Simulation summary

LDA gives InSbTeO6 in P312 (remark: doubtful: it relaxed to a cell whose proportions differ from the given one's by over 8%) a volume of 15.3 Å³/atom. optB88-vdW predicts that gamma-magnesium orthogermanate (at 9 GPa) has a volume of 9.9 Å³/atom. As measured, Mg2GeO4 (Fd-3m) at ambient pressure has a volume of 10.01 Å³/atom (diffraction). PBEsol predicts that ordered GaP₀.₅As₀.₅ in Pmc2₁, #26 has a volume of 21.3 Å³/atom. HISS gives GaGeKS₄ in I-4, #82 a volume of 25.8 Å³/atom. SCAN+rVV10 gives LiNbSe₃ in R3c, #161 a volume of 22.1 Å³/atom. PBEsol gives Cs2AcLaS3O in Pm a volume of 30.7 Å³/atom. HSE12s gives diindium pentatelluride in I4/m, #87 a volume of 35.9 Å³/atom. In experiments on In2Te5 (C2/c), the volume is 35.19 Å³/atom (diffraction). SevenNet-l3i5 (machine-learned potential) gives CuRh₂Ta in Fm-3m, #225 a volume of 14.6 Å³/atom. HSE06+D3(BJ) predicts that 1T-NbSe2 in P-3m1 (at 8 GPa) has a volume of 18.1 Å³/atom. Experimentally, NbSe2 (P-6m2) at ambient pressure has a volume of 22.24 Å³/atom (diffraction). PBEsol gives Cd2Hg2SeTe3 in R3m a volume of 32.8 Å³/atom. CHGNet 0.3.0+D3(BJ) (machine-learned potential) gives rhombohedral indium monoselenide (-3% uniaxial strain along [1-100]) a volume of 28.8 Å³/atom. r²SCAN+D3(BJ) gives AlP₂ in P6/mmm, #191 a volume of 15.0 Å³/atom. r²SCAN+SOC gives ordered Si₂.₅Ge₁.₅C in R3m, #160 (at 4 GPa) a volume of 16.0 Å³/atom. MACE-MPA-0+D3(BJ) (machine-learned potential) gives BiLiO₆Ti₂ in P4mm, #99 a volume of 12.8 Å³/atom. TM gives Ca2Rh in I4/mmm a volume of 26.1 Å³/atom. vdW-DF-cx gives AgCs₃O₂ in Ibam, #72 a volume of 27.5 Å³/atom. WC gives LiPdRhZn in F-43m, #216 a volume of 13.0 Å³/atom. r2SCAN predicts that ordered Cd₀.₂₅Zn₀.₇₅S in Amm2, #38 (+0.8% biaxial strain in the (001) plane) has a volume of 21.1 Å³/atom. PBEsol predicts that CuNiP₂ in P-3m1, #164 has a volume of 13.0 Å³/atom. rSCAN predicts that AuClCs₂ in Fm-3m, #225 has a volume of 37.6 Å³/atom. vdW-DF3-opt1 gives Cl₆Cs₂HgPb in Fm-3m, #225 a volume of 32.0 Å³/atom. PBEsol predicts that spinel cadmium indate (-1% uniaxial strain along [001]) has a volume of 13.8 Å³/atom. As measured, unstrained CdIn2O4 (Fd-3m) has a volume of 13.75 Å³/atom (diffraction). optB88-vdW gives ordered WSi₀.₇₅Ge₁.₂₅ in Imm2, #44 a volume of 14.9 Å³/atom. r2SCAN gives AgMgPd₂ in Fm-3m, #225 a volume of 15.8 Å³/atom.